ordered BaSe1.5S0.5 (Pc, #7) by DFT (LDA) -> GH 12.92 GPa, Hill Young's modulus EH 35.02 GPa, highest Gamma-point phonon wavenumber of the calculated cell 315.9 cm^-1, enthalpy of mixing ΔH_mix from the C2/c end members BaSe2 and BaS2 11.21 meV atom⁻¹, ν (Hill average) 0.355, polycrystalline longitudinal sound velocity 3.383 km s⁻¹
InGaNAs (P3m1, #156) by MACE-MPA-0 (machine-learned potential) -> GH 29.82 GPa, Hill Young's modulus EH 78.67 GPa, stiffness matrix element C11 123.3 GPa, stiffness matrix element C12 57.93 GPa, stiffness matrix element C13 44.47 GPa, stiffness matrix element C33 114.3 GPa
Ti3Nb2CN4 (Cm, #8) by PET-MAD-S 1.6 (machine-learned potential) -> GH 142.9 GPa, Hill Young's modulus EH 363.3 GPa, ν (Hill average) 0.271
Sn2SiGeO8 (Pmmm) by rigid-ion Morse (force field) -> GH 119.2 GPa, Hill Young's modulus EH 308.7 GPa, highest Gamma-point phonon wavenumber of the calculated cell 968.8 cm^-1, ν (Hill average) 0.295, polycrystalline longitudinal sound velocity 8.138 km s⁻¹, speed of sound (shear waves, polycrystal) 4.388 km s⁻¹
InGa2AlSb3As (Cm, #8) by DFT (PBE) (remark: doubtful) -> GH 25.80 GPa, Hill Young's modulus EH 65.07 GPa, ν (Hill average) 0.261, estimated Vickers hardness (empirical correlation) 3.895 GPa, polycrystalline longitudinal sound velocity 3.999 km s⁻¹, speed of sound (shear waves, polycrystal) 2.274 km s⁻¹
PdNi5 (C2/m, #12) by MACE-MPA-0 (machine-learned potential) -> GH 83.69 GPa, Hill Young's modulus EH 220.5 GPa, ν (Hill average) 0.317, polycrystalline longitudinal sound velocity 5.764 km s⁻¹, speed of sound (shear waves, polycrystal) 2.981 km s⁻¹, elastic-constant Debye temperature TD 437.0 K
Pt2CoNiGa3Al3 (Pm, #6) by PET-OMat-S (machine-learned potential) -> GH 61.77 GPa, Hill Young's modulus EH 160.3 GPa, highest Gamma-point phonon wavenumber of the calculated cell 356.2 cm^-1, enthalpy of mixing ΔH_mix from the Pm end members Pt2Ni2Ga3Al3 and Pt2Co2Ga3Al3 -2.338 meV atom⁻¹
BiSbSeTe2 (R3m) by PBE+D3(BJ) -> GH 24.57 GPa, Hill Young's modulus EH 60.91 GPa, stiffness matrix element C11 82.85 GPa, stiffness matrix element C12 20.03 GPa, stiffness matrix element C13 26.38 GPa, stiffness matrix element C33 48.30 GPa
In2Al3P4As (R3m, #160) by PET-OMat-S+D3(BJ) (machine-learned potential) -> GH 36.84 GPa, Hill Young's modulus EH 94.94 GPa, stiffness matrix element C11 130.1 GPa, stiffness matrix element C12 50.02 GPa, stiffness matrix element C13 42.49 GPa, stiffness matrix element C33 143.4 GPa
NiCu2Al3 (P-3m1, #164) by PET-OMat-S (machine-learned potential) -> GH 44.64 GPa, Hill Young's modulus EH 120.5 GPa, stiffness matrix element C11 226.8 GPa, stiffness matrix element C12 101.1 GPa, stiffness matrix element C13 72.36 GPa, stiffness matrix element C33 253.4 GPa
MgCd2Zn2Te5 (R3m, #160) by PET-OMat-S+D3(BJ) (machine-learned potential) -> GH 14.40 GPa, Hill Young's modulus EH 38.77 GPa, stiffness matrix element C11 64.16 GPa, stiffness matrix element C12 31.59 GPa, stiffness matrix element C13 28.54 GPa, stiffness matrix element C33 74.31 GPa
ordered Ge0.5Si0.5O2 (P2_1/c, #14) by MACE-MPA-0 (machine-learned potential) -> GH 164.9 GPa, Hill Young's modulus EH 403.5 GPa
Hf2ZrS6 (C2/m, #12) by PET-OMAD-S+D3(BJ) (machine-learned potential) -> GH 32.84 GPa, Hill Young's modulus EH 80.65 GPa
CdAlCrS4 (Imma) by DFT (PBE) -> GH 33.91 GPa, Hill Young's modulus EH 89.22 GPa, highest Gamma-point phonon wavenumber of the calculated cell 398.9 cm^-1, maximum spin magnetic moment on a single atom 2.694 μ_B, enthalpy of mixing ΔH_mix from the Fd-3m end members CdCr2S4 and CdAl2S4 -3.058 meV atom⁻¹, ν (Hill average) 0.316
NbWO4 (Cmmm, #65) by PET-OMAD-S (machine-learned potential) -> GH 114.7 GPa, Hill Young's modulus EH 300.4 GPa, ν (Hill average) 0.310, polycrystalline longitudinal sound velocity 7.069 km s⁻¹, speed of sound (shear waves, polycrystal) 3.711 km s⁻¹, elastic-constant Debye temperature TD 550.2 K
Na2LiSbO4 (P-6m2, #187) by MACE-MPA-0 (machine-learned potential) -> GH 15.15 GPa, Hill Young's modulus EH 41.98 GPa, stiffness matrix element C11 95.67 GPa, stiffness matrix element C12 89.01 GPa, stiffness matrix element C13 27.27 GPa, stiffness matrix element C33 88.59 GPa
MnFe2Ni (Pmmm, #47) by PET-OMat-S (machine-learned potential) -> GH 75.07 GPa, Hill Young's modulus EH 188.3 GPa
CdMnTe2 (Pmn2_1, #31) by PET-OMat-S (machine-learned potential) (remark: not the ground state) -> GH 11.88 GPa, Hill Young's modulus EH 32.19 GPa
gallium(III) nitride (GaN) by MACE-MPA-0 (machine-learned potential) -> GH 102.0 GPa, Hill Young's modulus EH 251.1 GPa, stiffness matrix element C11 309.8 GPa, stiffness matrix element C12 102.9 GPa, stiffness matrix element C13 56.24 GPa, stiffness matrix element C33 346.5 GPa [experiment: shear modulus = 121 GPa (wurtzite, single crystal, indentation), Young's modulus = 323 GPa (single crystal, 298 K), C11 = 390 GPa (wurtzite), C12 = 145 GPa (298 K), C13 = 106 GPa (wurtzite, single crystal, bulk), C33 = 398 GPa (single crystal, 300 K)]
ordered GaAs0.25P0.75 (P-43m, #215) by GFN1-xTB (tight binding) -> GH 34.69 GPa, Hill Young's modulus EH 88.69 GPa, enthalpy of mixing ΔH_mix from the F-43m end members GaAs and GaP -15.82 meV atom⁻¹, ν (Hill average) 0.278, estimated Vickers hardness (empirical correlation) 5.239 GPa, polycrystalline longitudinal sound velocity 5.275 km s⁻¹
magnesium metasilicate (MgSiO3) (R32, #155) by rigid-ion Morse (force field) -> GH 75.17 GPa, Hill Young's modulus EH 201.9 GPa, stiffness matrix element C11 339.8 GPa, stiffness matrix element C12 177.6 GPa, stiffness matrix element C13 110.5 GPa, stiffness matrix element C33 457.0 GPa [experiment: MgSiO3 (perovskite, Pnma): shear modulus = 184.2 GPa (298 K, Voigt-Reuss-Hill average); MgSiO3 (phase not stated): Young's modulus = 90 GPa (ceramic)]
Ba4Zr2SnPbO12 (I4/mmm, #139) by MACE-MPA-0 (machine-learned potential) -> GH 73.60 GPa, Hill Young's modulus EH 186.0 GPa, highest Gamma-point phonon wavenumber of the calculated cell 722.1 cm^-1, enthalpy of mixing ΔH_mix from the P4/mmm end members Ba2ZrSnO6 and Ba2ZrPbO6 -0.621 meV atom⁻¹, ν (Hill average) 0.263, polycrystalline longitudinal sound velocity 5.846 km s⁻¹
Al2PAs (Cm) by GFN1-xTB (tight binding) -> GH 33.08 GPa, Hill Young's modulus EH 85.56 GPa, highest Gamma-point phonon wavenumber of the calculated cell 411.3 cm^-1, ν (Hill average) 0.293, estimated Vickers hardness (empirical correlation) 4.995 GPa, polycrystalline longitudinal sound velocity 6.046 km s⁻¹
CuGaAsCl (Cc) by DFT (PBE) -> GH 12.15 GPa, Hill Young's modulus EH 31.14 GPa
Hg3Zn3STe5 (P3m1, #156) by DFT (PBEsol) -> GH 17.36 GPa, Hill Young's modulus EH 46.45 GPa, stiffness matrix element C11 70.22 GPa, stiffness matrix element C12 37.97 GPa, stiffness matrix element C13 31.03 GPa
Zn4SnGeSi2N8 (P1) by PET-MAD-S 1.6 (machine-learned potential) -> GH 100.8 GPa, Hill Young's modulus EH 254.9 GPa, highest Gamma-point phonon wavenumber of the calculated cell 852.2 cm^-1, enthalpy of mixing ΔH_mix from the Pc end members Zn2GeSiN4 and Zn2SnSiN4 1.484 meV atom⁻¹
Si5CGe4 (R3m, #160) by PET-OMAD-S (machine-learned potential) -> GH 48.66 GPa, Hill Young's modulus EH 123.2 GPa, stiffness matrix element C11 148.6 GPa, stiffness matrix element C12 54.45 GPa, stiffness matrix element C13 47.78 GPa, stiffness matrix element C33 195.8 GPa
Cs2HF (R-3m) by DFT (PBEsol) -> GH 9.14 GPa, Hill Young's modulus EH 23.14 GPa, stiffness matrix element C11 27.89 GPa, stiffness matrix element C12 9.53 GPa, stiffness matrix element C13 12.03 GPa
ZnTe (F-43m) by Stillinger-Weber (force field) -> GH 19.98 GPa, Hill Young's modulus EH 53.04 GPa, stiffness matrix element C11 72.98 GPa, stiffness matrix element C12 40.18 GPa, stiffness matrix element C44 22.81 GPa, ν (Hill average) 0.327 [experiment: shear modulus = 23.5 GPa, Young's modulus = 61.1 GPa, C11 = 72.2 GPa (cubic), C12 = 40.7 GPa (300 K), C44 = 31.2 GPa (300 K), Poisson's ratio = 0.31]
BaSrNF (R3m, #160) by SevenNet-l3i5 (machine-learned potential) -> GH 26.25 GPa, Hill Young's modulus EH 65.49 GPa, stiffness matrix element C11 85.08 GPa, stiffness matrix element C12 26.46 GPa, stiffness matrix element C13 20.65 GPa, stiffness matrix element C33 83.17 GPa
Li2Ga2SeS3 (Cm) by PET-OMAD-S (machine-learned potential) -> GH 17.01 GPa, Hill Young's modulus EH 44.80 GPa, highest Gamma-point phonon wavenumber of the calculated cell 485.7 cm^-1, enthalpy of mixing ΔH_mix from the R3m end members LiGaS2 and LiGaSe2 27.01 meV atom⁻¹, ν (Hill average) 0.317, polycrystalline longitudinal sound velocity 4.354 km s⁻¹
LiCuO2 (C2/m, #12) by SevenNet-l3i5 (machine-learned potential) -> GH 37.21 GPa, Hill Young's modulus EH 97.87 GPa, ν (Hill average) 0.315, polycrystalline longitudinal sound velocity 5.628 km s⁻¹, speed of sound (shear waves, polycrystal) 2.924 km s⁻¹, elastic-constant Debye temperature TD 455.6 K